{"compound": "Cr5Te8", "space_group": "P-3m1", "system": "at 2 GPa", "method": "LDA", "volume [A^3/atom]": 23}
{"compound": "Li2TaNbO6", "space_group": "R3", "method": "PET-OMat-S+D3(BJ) (machine-learned potential)", "volume [A^3/atom]": 11}
{"compound": "NaLiSn4As4", "space_group": "P2/m", "system": "-1.6% biaxial strain in the (001) plane", "method": "PET-OMAD-S (machine-learned potential)", "volume [A^3/atom]": 24}
{"compound": "GeSi3", "space_group": "R3m", "method": "PET-MAD-S 1.6 (machine-learned potential)", "volume [A^3/atom]": 21}
{"compound": "Ga3Al2AsSb4", "space_group": "Imm2", "method": "PET-OMat-S (machine-learned potential)", "volume [A^3/atom]": 29}
{"compound": "HfZn2Al", "space_group": "P4/mmm", "method": "PBEsol", "volume [A^3/atom]": 16}
{"compound": "Cu3AsS4", "space_group": "P-43m", "method": "PBE", "volume [A^3/atom]": 24, "experimental value": "Cu3AsS4 (Pmn21): volume = 18.27 Å³/atom (diffraction)"}
{"compound": "AlBN2", "space_group": "P-6m2", "method": "vdW-DF-cx", "volume [A^3/atom]": 13}
{"compound": "ordered Al0.75In0.25P", "space_group": "P-43m", "method": "PBE", "volume [A^3/atom]": 22}
{"compound": "NiZnSe2", "space_group": "R-3m", "system": "-2.4% biaxial strain in the (0001) plane", "method": "r2SCAN", "volume [A^3/atom]": 16}
{"compound": "In", "space_group": "I-43d", "method": "SevenNet-l3i5 (machine-learned potential)", "volume [A^3/atom]": 27, "experimental value": "In (I4/mmm): volume = 25.49 Å³/atom (diffraction)"}
{"compound": "CaAl2", "space_group": "I4/mmm", "method": "MS2", "volume [A^3/atom]": 22, "experimental value": "CaAl2 (Fd-3m): volume = 21.49 Å³/atom (diffraction)"}